First-principles data

[HSE06 hybrid DFT] RbGdMnS₃ [Cmcm]: computed bandgap = 3.05 eV
[r2SCAN+U] EuMnTeO₆ [P312]: computed bandgap = 0.00 eV
[HSE06 hybrid DFT] Ba₂FeNi₂N₂ [Cmce]: computed bandgap = 0.00 eV
[HSE06 hybrid DFT] Sr₆Cu₃P₅ [P4₂mc]: computed bandgap = 1.78 eV
[HSE06 hybrid DFT] Ag₉Ge₂O₈I [C2/m]: computed bandgap = 0.56 eV
[r2SCAN meta-GGA] BaCuO₂Br [Cmcm]: computed bandgap = 1.17 eV
[HSE06 hybrid DFT] K₇NbAs₄ [Pmn2₁]: computed bandgap = 1.91 eV [expt.: band gap 1.8 eV]
[HSE06 hybrid DFT] Cs₂Pa₃UO₁₂ [R-3m]: computed bandgap = 0.00 eV
[r2SCAN meta-GGA] Au5GeBi [P4/mmm]: computed bandgap = 0.00 eV
[HSE06 hybrid DFT] In₄Sn₃ [P2₁/m]: computed bandgap = 0.00 eV
[HSE06 hybrid DFT] Ru(NH₃)₂(NO)Cl₃ [P2₁/c]: computed bandgap = 3.45 eV
[r2SCAN+U] CuFeCrO₄ [P4₁22]: computed bandgap = 0.25 eV